Task: estimate the PET-OMAD-S (machine-learned potential) result for Pd2GeSi (Pmc21, orthorhombic) (+3% biaxial strain in the (001) plane, other dimensions held).
Answer: elastic strain energy 24.53 meV per atom and average in-plane stress (tensile positive) 7.979 GPa

Q: What does r²SCAN+rVV10 give for AlGe2TaO6 (Fm-3m, cubic) (at 5 GPa)?
A: The harmonic mean of the directional hole effective masses is 0.422 mₑ.

When FePO4 (P3121) is measured, the volume is 13.62 Å³/atom (173 K, diffraction).
Task: estimate the DFT-PBEsol result for α-quartz-type iron(III) phosphate (remark: not the ground state).
Answer: V/N 14.2 Å³/atom

Task: estimate the LDA+U result for Ba3ZrHf2O9 (Cmmm) (on the lattice of Ba3ZrTi2O9).
Answer: theoretical Eg (direct) 3.483 eV

Task: estimate the MACE-MPA-0 (machine-learned potential) result for Hg2MgSTe2 (Imm2).
Answer: minimum optical phonon frequency ω_min at the Γ point (imaginary modes negative) 17.41 cm⁻¹

Task: estimate the DFT-PBEsol result for Hf2N2O (Cmc21, orthorhombic).
Answer: effective mass of electrons 0.85 mₑ

Measurements on unstrained PtSn4 (Ccce) find a volume of 23.39 Å³/atom (diffraction).
Q: What does DFT-r2SCAN give for PtSn4 (Ccce, orthorhombic) (+1% biaxial strain in the (001) plane)?
A: The V/N is 24.2 Å³/atom.

Q: What does DFT-PBEsol give for Ti3Sn (Pm-3m) (+0.75% uniaxial strain along [001])?
A: The V/N is 17.4 Å³/atom.

Task: estimate the DFT-PBEsol result for a freestanding sheet of indium monosulfide.
Answer: effective mass of electrons 0.39 mₑ

Experiment gives unstrained ZnSe (F-43m) a band gap of 2.7 eV (bulk).
Task: estimate the GW (G₀W₀@PBE) result for zinc(II) selenide (-2.25% biaxial strain in the (110) plane, other dimensions held).
Answer: theoretical Eg (direct) 2.526 eV

Task: estimate the DFT-PBE result for scandium aluminate (Cm, monoclinic).
Answer: mean first-shell distance at the Sc site 2.110 Å

Q: What does PBEsol+D3(BJ) give for MgZnSe2 (P3m1, trigonal)?
A: The C13 is 38.93 GPa, the C33 is 93.94 GPa and the C44 is 14.92 GPa.

Q: What does PET-OMat-S (machine-learned potential) give for PtPdGeSi (P21/m) (-1% biaxial strain in the (001) plane)?
A: The elastic strain energy is 1.911 meV per atom and the average in-plane stress (tensile positive) is -1.898 GPa.

Task: estimate the HSE06@PBE result for B6N5As (P-62m, hexagonal).
Answer: theoretical band gap 1.56 eV

Q: What does DFT-PBE give for Sn2BiTaO6 (Pmm2, orthorhombic) (remark: doubtful)?
A: The effective mass of electrons is 0.65 mₑ.

Task: estimate the TPSS result for YLuSi2O7 (C2, monoclinic).
Answer: harmonic mean of the directional hole effective masses 2.441 mₑ

Task: estimate the PET-MAD-S 1.6 (machine-learned potential) result for Ge7C (P-43m, cubic) (remark: without LO-TO splitting).
Answer: highest Γ-point phonon frequency 512 cm⁻¹

Task: estimate the DFT-PBEsol result for NbMoO5 (Amm2, orthorhombic) (-1.5% uniaxial strain along [001]).
Answer: V/N 13.3 Å³/atom

Task: estimate the DFT-PBEsol result for InSnTe2 (P4/mmm, tetragonal) (+0.5% biaxial strain in the (001) plane).
Answer: minimum optical phonon frequency ω_min at the Γ point (imaginary modes negative) 29.52 cm⁻¹

Task: estimate the SCC-DFTB (tight binding) result for hexagonal diamond silicon (P63/mmc, hexagonal) (+4.5% biaxial strain in the (0001) plane, other dimensions held).
Answer: minimum optical phonon frequency ω_min at the Γ point (imaginary modes negative) 130.7 cm⁻¹

Q: What does AM05 give for PbCdSeTe (R3m, rhombohedral) (-0.8% uniaxial strain along [0001])?
A: The elastic strain energy is 0.224 meV per atom and the uniaxial stress σ (positive in tension) is -0.340 GPa.

Task: estimate the SevenNet-0 (machine-learned potential) result for MgHgO2 (Pmn21, orthorhombic).
Answer: bulk modulus B0 92 GPa

Task: estimate the rSCAN result for SnGe (R-3m, rhombohedral) (remark: doubtful: it includes the strain energy of another functional's geometry).
Answer: ΔEf 0.14 eV per atom

Task: estimate the DFT (LDA) result for Pb2CGe (P-4m2, tetragonal).
Answer: bulk modulus B0 67 GPa

When InP (F-43m) is measured, the longitudinal speed of sound is 5.13 km/s. When InP (cubic, F-43m) is measured, the Knoop hardness is 430 kgf/mm², or 4.22 GPa. When InP (zincblende, F-43m) is measured, the Poisson's ratio is 0.369 (single crystal, 300 K, stress and transverse strain within {111} plane, from measured elastic constants, ultrasonic wave velocities) and the transverse speed of sound is 3.1 km/s (300 K).
Q: What does DFT-PBE give for wurtzite InP (P63mc)?
A: The C33 is 120.2 GPa, the C44 is 25.94 GPa, the Poisson's ratio from the Hill-averaged bulk and shear moduli is 0.278, the empirically predicted hardness HV is 4.693 GPa, the longitudinal acoustic velocity (polycrystalline average) is 4.697 km s⁻¹ and the aggregate shear-wave velocity VS is 2.605 km s⁻¹.

Task: estimate the PET-OMat-S (machine-learned potential) result for MgZnO2 (P3m1).
Answer: V/N 12.3 Å³/atom

Task: estimate the SevenNet-0 (machine-learned potential) result for Cs2LuTa2O8 (P4/mmm, tetragonal).
Answer: bulk modulus B0 56 GPa

Q: What does DFT-PBEsol give for SnGeSi3 (R3m, rhombohedral) (+1% biaxial strain in the (0001) plane)?
A: The V/N is 23.5 Å³/atom.

Q: What does DFT-PBE give for hafnium titanate (P21, monoclinic) (+1% uniaxial strain along [100], other dimensions held)?
A: The average nearest-neighbor distance is 1.994 Å, the shortest Ti nearest-neighbour distance is 1.870 Å and the maximum first-shell Ti–neighbour separation r_max is 2.268 Å.

Q: What does rev-vdW-DF2 give for Ge2ScGaS5 (P3m1, trigonal) (at 4 GPa)?
A: The unit-cell edge length a is 3.648 Å, the unit-cell edge length c is 14.56 Å, the volumetric mass density is 4.159 g/cc, the average nearest-neighbor distance is 2.517 Å, the shortest Sc nearest-neighbour distance is 2.461 Å and the maximum first-shell Sc–neighbour separation r_max is 2.669 Å.

Q: What does PBE+D3(BJ) give for PbMg2I6 (R3m, rhombohedral) (-0.8% uniaxial strain along [0001])?
A: The theoretical band gap is 2.45 eV.

Task: estimate the DFT-PBE result for ZrVS4 (Pc, monoclinic) (spins ferromagnetic).
Answer: maximum spin magnetic moment on a single atom 1.070 Bohr magnetons